First-principles data

Crystal  Space group  System  Method  Remark  Theoretical band gap [eV]  measured
TlGaSeTe  Cm  -  PBEsol+D3(BJ)  doubtful: the gap is so narrow that the bands may be crossed or inverted  0.11  -
CaBGeC  #129  -  PBEsol  -  0.00  -
ordered In0.5Ga0.25Al0.25As0.5P0.5  #25  -  HSE06@PBE  -  1.66  -
ordered AlSe0.75S0.25  #156  -  PBE0@PBE  -  2.56  -
ordered Sn0.25Ge0.75Se0.5Te0.5  #6  -1.5% biaxial strain in the (001) plane, other dimensions held  HSE06@PBE  -  0.37  -
Au  #139  -  WC  -  0.00  Au (phase not stated): band gap 0 eV (a metal, no gap)
TiSiO4  #216  -  HSE06  -  5.78  -
zinc-blende BP  #216  -  GW (G0W0 from PBE)  -  1.92  band gap 2.0 eV (298 K)
SnGe2O6  #21  -  PBE0  -  5.14  -
ordered PbS0.5Se0.5  #123  -  PBEsol+SOC  doubtful: so small a gap may close between the k-points  0.07  PbS0.5Se0.5 (alloy, Fm-3m): band gap 0.33 eV (300 K)
BeCd4Zn3O8  Pm  -  HSE06@PBE  -  1.69  -
ordered In0.25Ga0.75Se0.75S0.25  #156  -2.4% biaxial strain in the (0001) plane, other dimensions held  PBE+D3(BJ)  -  1.13  -
NbW2ReS8  Pmm2  -  HSE06@PBE  -  1.11  -
ZnSe  #181  -  HSE06@PBE  -  1.35  ZnSe (F-43m): band gap 2.58 eV (298 K)
NbP  #109  -3% biaxial strain in the (001) plane, other dimensions held  HSE06  -  0.00  unstrained NbP (non-centrosymmetric tetragonal, I41md): band gap 0 eV (metallic, no gap)
HfPtS2Se2  Pm  -3% uniaxial strain along [010], other dimensions held  GW (G0W0 from PBE)  -  0.91  -